Calculated properties

In experiments on SrZrO3 (Pnma), the bulk modulus is 157 GPa (powder, quoted from McKnight et al. and Knight and Bull). According to PET-MAD-S 1.6 (machine-learned potential), cubic SZO has an incompressibility of 158 GPa.
At the DFT (PBEsol) level, MgBe2P2 [P-3m1, #164] (on the lattice of MgBe2As2) shows an average distance from each atom to its closest neighbor of 2.374 angstrom and a ⟨dNN⟩ (P site, 4-fold coordination) of 2.273 angstrom.
At the DFT (PBEsol) level, TaNb2V3N6 [Pm] (-3% uniaxial strain along [010]) shows an average volume per atom of 9 Å³ per atom.
According to r2SCAN meta-GGA, rhombohedral perovskite LaNiO3 has a DOS within ~0.2 eV of EF of 0.115 states/eV per atom, a spin polarization ratio near the Fermi energy of 99.99 % and a max. atomic spin moment ms of 0.982 μB.
According to PET-OMat-S (machine-learned potential), Ga2InN3 [R3] (+1.6% uniaxial strain along [0001]) has a strain energy Es of 2.714 meV per atom and a uniaxial stress (tension positive) of 4.193 GPa.
At the AM05 level, GeSn2N4 [P2_1/m, #11] (-2% uniaxial strain along [001]) (remark: doubtful) shows a hole effective mass (harmonic mean over directions) of 7.045 m0.
According to PET-OMat-S (machine-learned potential), LiCa4GaAs4 [Cm, #8] (+2.4% uniaxial strain along [001]) (remark: without LO-TO splitting) has a top zone-centre optical mode of 458 cm⁻¹.
In the lab, unstrained GaSb (sphalerite, F-43m) shows a = 6.095 Å (298 K). In the lab, unstrained GaSb (zincblende, F-43m) shows a density of 5.62 g/cm³. According to DFT (PBE), zinc-blende gallium antimonide (-4.5% biaxial strain in the (111) plane) has a unit cell dimension a of 6.076 angstrom, a density of 5.688 g/cc, an average distance from each atom to its closest neighbor of 2.617 angstrom, a min. Ga–1NN distance of 2.617 angstrom, a first-shell Ga bond distance (max.) of 2.677 angstrom and a lattice strain Δd/d0 of the (111) planes of 2.165 %.